First-principles data

Crystal, Symmetry, System, Method, Result, experiment
hexagonal MgS, P6_3mc, -, AM05, calculated widest DOS gap near the Fermi level EF 3.451 eV; calculated E_LUMO − E_HOMO 3.451 eV, -
ε-FeSi, P213, -, PBE0, calculated widest DOS gap near the Fermi level EF 2.284 eV; calculated E_LUMO − E_HOMO 2.284 eV, "band gap = 0.07 eV (cubic B20, single crystal, 10 K, infrared reflectivity with Kramers-Kronig analysis)"
triclinic Ge2Si, P-1, "B-for-Ge substitution (B_Ge) (site 3 of 4), substitution level 1/16", LAK, calculated widest DOS gap near the Fermi level EF 0.871 eV; calculated E_LUMO − E_HOMO 0.000 eV, -
trigonal Cd3ZnS2Se2, P3m1, "Mg-for-Zn substitution (Mg_Zn), substitution level 1/4", HSE06@PBE, calculated widest DOS gap near the Fermi level EF 1.631 eV; calculated E_LUMO − E_HOMO 1.631 eV, -
rhombohedral NaHF2, R-3m, "Pt-for-Na substitution (Pt_Na), substitution level 1/8", HSE06, calculated widest DOS gap near the Fermi level EF 3.442 eV; calculated E_LUMO − E_HOMO 3.442 eV; total spin moment ms of the cell 1 μB; highest spin magnetic moment among all atomic sites 0.873 μB, -
monoclinic KO3Cl, P2_1/m, "Se-for-Cl substitution (Se_Cl), substitution level 1/8", HSE06@PBE, calculated widest DOS gap near the Fermi level EF 4.852 eV; calculated E_LUMO − E_HOMO 2.219 eV; total spin moment ms of the cell 1 μB; highest spin magnetic moment among all atomic sites 0.146 μB, undoped KO3Cl (P21/m): band gap = 8.0 eV (reflection and photoemission yield spectra)
tetragonal AlAs, I-4m2, at a (001) biaxial strain of -1%, HSE06, calculated widest DOS gap near the Fermi level EF 2.027 eV; calculated E_LUMO − E_HOMO 2.027 eV, unstrained AlAs (F-43m): band gap = 2.16 eV
rutile-type ZnF2, -, "Al-for-Zn substitution (Al_Zn), substitution level 1/8", PBEsol, calculated widest DOS gap near the Fermi level EF 3.225 eV; calculated E_LUMO − E_HOMO 0.000 eV, undoped ZnF2 (P42/mnm): band gap = 7.0 eV
calcite (CaCO3), -, "Cu-for-Ca substitution (Cu_Ca), Cu doping level: 25%", PBEsol, calculated widest DOS gap near the Fermi level EF 3.419 eV; calculated E_LUMO − E_HOMO 0.718 eV, -
cubic ordered Mg0.25Zn0.75O, P-43m, "neutral Mg antisite on the Zn site (Mg_Zn), 32-atom supercell", HSE06@PBE, calculated widest DOS gap near the Fermi level EF 3.115 eV; calculated E_LUMO − E_HOMO 3.115 eV, "Mg0.25Zn0.75O (alloy, wurtzite, P63mc): band gap = 3.8 eV (film, 300 K, optical absorption)"
hexagonal ordered W0.25Mo0.75Te2, P-6m2, "Sb-for-Te substitution (Sb_Te) (site 2 of 4), substitution level 1/24", rev-vdW-DF2, calculated widest DOS gap near the Fermi level EF 0.401 eV; calculated E_LUMO − E_HOMO 0.000 eV, -
chalcopyrite LiInTe2, I-42d, -, PBE, calculated widest DOS gap near the Fermi level EF 1.392 eV; calculated E_LUMO − E_HOMO 1.392 eV, band gap = 1.46 eV (chalcopyrite)